DFT results

RuIrNi₂Al₄ [No. 166], (112̄0) slab, 10.4 Å slab / r2SCAN+rVV10 (remark: doubtful) / density of states within about 0.2 eV of the Fermi level: 0.435 states/eV per atom
La3CuSiS7 [P63] / PBEsol0 / calculated widest gap near the Fermi level: 3.265 eV / calculated gap between filled and empty levels: 3.265 eV
BaCdBiF, slab cut parallel to the (100) plane, film thickness ~9 Å, plane indexed on the ordered lattice, As replacing the outermost Bi atoms / r2SCAN / electron affinity: 1.88 eV
Zn₃S₂Se [No. 156], neutral interstitial selenium, 24-atom supercell / HSE06@PBE / calculated widest gap near the Fermi level: 2.058 eV / calculated gap between filled and empty levels: 2.058 eV
In5As2Sb3 [Imm2] / HISS / calculated smallest direct gap: 0.375 eV / hole mass (harmonic mean over directions): 0.065 m_e [measured: InAs0.4Sb0.6 (alloy, F-43m): optical gap = 0.1 eV (298 K, approximate composition of gap minimum; may be raised by Moss-Burstein shift, optical absorption)]
Sc3Te2Se2 [C2/m], (110) surface, 7.4 Å film / HSE06 (remark: doubtful: it includes the strain energy of another functional's geometry) / surface energy: 0.62 J/m²
Y₂ZnAl [No. 123], (110) slab, 7.5 Å slab / HSE12+SOC / work function: 3.71 eV
ScZrRuFe [No. 216], (110) slab, 6.7 Å slab / HSE03 / work function: 4.24 eV
Ti₄VAl₂C₃ [No. 166], boron substitutional on carbon (next to 3 Ti and 3 V), 1 in every 12 substituted / r2SCAN / lattice constant a: 3.046 Å / lattice constant c: 47.99 Å / mean distance from the doped site to its 6 nearest neighbours: 2.129 Å / change in volume per atom: 0.547 %
La₅Ga₂Sn [No. 140], neutral lanthanum-site vacancy (14-fold site), pure-element reservoirs, 32-atom supercell / BEEF-vdW (remark: doubtful: it includes the strain energy of another functional's geometry) / formation energy: 1.79 eV
ZrCl (zirconium monochloride) [No. 164], ultrathin sheet, 2 monolayers / r2SCAN+D3(BJ) / cleavage energy: 0.33 J/m²
PbMn2Br6, I substituting for Br (next to 3 Mn) in a sheet, 1 in 18 / HSE06 / ionization potential: 7.29 eV
Cu5In [P-62m], (10-10) surface, 7.9 Å film / HSE06 / calculated band gap: 0.00 eV
ScMnRh₂ [No. 123], platinum substitutional on rhodium, 1 in every 16 substituted / PBEsol / density of states within about 0.4 eV of the Fermi level: 0.483 states/eV per atom / spin polarisation near the Fermi level: 42.12 % / net spin moment of the cell: 34.84 μB / largest spin moment on one atom: 3.708 μB
BaLaAu2Zn2 [P-3m1] / MACE-MPA-0 (machine-learned potential) / formation energy: -0.62 eV per atom
Hf4ZrRh [P4/mmm], (110) surface, 6.8 Å film / PBEsol / calculated band gap: 0.00 eV
Rb3WO3F3 [R3], As substituting for O, 1 in 9 / HSE06 / substitution energy: 5.38 eV
Ba5Pt2In [Fmmm], Ge substituting for In, 1 in 4 / PBEsol / substitution energy: -0.30 eV
Sc₂In₃GaN₆ [No. 6], neutral scandium-site vacancy (site 1 of 2), 24-atom supercell / HSE06 / calculated gap between filled and empty levels: 0.000 eV / net spin moment of the cell: 3 μB / largest spin moment on one atom: 0.558 μB
CaAu₂GaGe [No. 129] / LDA / density of states within about 0.2 eV of the Fermi level: 0.406 states/eV per atom
Sc₇BiTe₂Se₂ [No. 1], middle impurity pair / vdW-DF3-opt1 / density of states within about 0.4 eV of the Fermi level: 0.918 states/eV per atom
Zr₂Ti₂N₃ [No. 12], (001) slab, 10.2 Å slab / r2SCAN / work function: 3.56 eV
UNi₄In [No. 216], cadmium substitutional on indium, 1 in every 4 substituted / HSEsol (remark: doubtful: the cells may be in different spin or electronic states, so their differences needn't come from the stated change) / density of states within about 0.4 eV of the Fermi level: 0.462 states/eV per atom / spin polarisation near the Fermi level: -11.24 % / net spin moment of the cell: 10.85 μB / largest spin moment on one atom: 0.960 μB
Sr₄Cu₂Al₃ [No. 12], (010) slab, 8.0 Å slab / LDA / work function: 2.02 eV
Ti₂Nb, slab cut parallel to the (001) plane, t ≈ 13 Å, outermost Ti atoms replaced with Zr / MGGAC / calculated band gap: 0.00 eV
Co₇Ge₂Si₂ [No. 187], neutral interstitial germanium, pure-element reservoirs, 33-atom supercell / r2SCAN / formation energy: -0.18 eV
MgPb4Se5 [C2/m] / SevenNet-l3i5 (machine-learned potential) / bulk modulus: 47 GPa
Cu3Au-type Pt₃Sn, (311) slab, 4.8 Å slab / r2SCAN+D3(BJ)-ATM+SOC (remark: doubtful: it includes the strain energy of another functional's geometry) / surface energy: 1.73 J/m²
Li₃AlGa₂O₆ [No. 12], nickel substitutional on lithium (site 2 of 2), 1 in every 12 substituted / r2SCAN / substitution energy: 4.63 eV
rock-salt silver bromide [No. 225], (110) slab, 14.0 Å slab / HSE06@PBE / calculated band gap: 2.03 eV [measured: bulk AgBr (Fm-3m): band gap = 2.5 eV (powder, UV-vis diffuse reflectance)]
CuBC₄N₄ (copper(I) tetracyanoborate) [No. 215], bismuth substitutional on carbon, 1 in every 16 substituted / HSE06 (remark: doubtful: the result may have an error that comes from the set-up or the analysis) / calculated widest gap near the Fermi level: 1.483 eV
Pd₃Pt₃NiSn [No. 38] / r2SCAN (remark: doubtful: the average over energy may be far from the value at the Fermi level itself, and can even change the other way) / density of states within about 0.4 eV of the Fermi level: 1.219 states/eV per atom